ordered Sn0.25Si0.75O2 in Cmmm, orthorhombic, constrained to the GeSi3O8 lattice by PBEsol => mean NN distance 1.772 angstrom, mean distance between the tin site and the 6 closest atoms 1.959 angstrom
IrCo2 in C2/c, -2.25% biaxial strain in the (001) plane by PBEsol => electronic density of states near the Fermi level (within about 0.2 eV) 1.462 states/eV per atom, spin polarisation in the vicinity of the Fermi level 7.80 %, largest local spin magnetic moment μ_spin 1.422 μ_B
Cd6B2C3O3 in Pmm2, orthorhombic by optB86b-vdW (remark: doubtful: it includes the strain energy of another functional's geometry) => formation energy per atom -0.01 eV per atom
Mo2S3Se in P-3m1, +3% biaxial strain in the (0001) plane by HSE06@PBE => calculated band gap 0.91 eV [expt.: Mo2S3Se (alloy, P63/mmc): optical gap 1.79 eV (1 layer, photoluminescence)]
InPS4 in I-4 by PET-OMAD-S+D3(BJ) (machine-learned potential) => elastic stiffness constant C44 24.81 GPa, Poisson's ratio (Voigt–Reuss–Hill average) 0.253, polycrystalline longitudinal elastic wave velocity v_l 4.063 km s⁻¹, polycrystalline transverse sound velocity 2.337 km s⁻¹, Debye characteristic temperature from elastic data 275.4 K [expt.: C44 22.8 GPa (Brillouin scattering)]
NiCoWMn in Fmmm, orthorhombic, +0.75% (001) biaxial strain by LDA => total DOS at the Fermi energy 1.348 states/eV per atom, strain energy per atom 2.231 meV per atom, avg. in-plane stress (+ = tension) 4.395 GPa
rutile-type IrO2, +2% [001] uniaxial strain by PBEsol (remark: without LO-TO splitting) => top zone-centre optical mode 749 cm-1 [expt.: unstrained IrO2 (rutile, P42/mnm): highest zone-centre phonon 752 cm⁻¹ (Raman scattering)]
Pb2ZrTiO6 in Fm-3m, at 2.5 GPa by PBEsol => enthalpy relative to the P4/mmm phase -21.45 meV per atom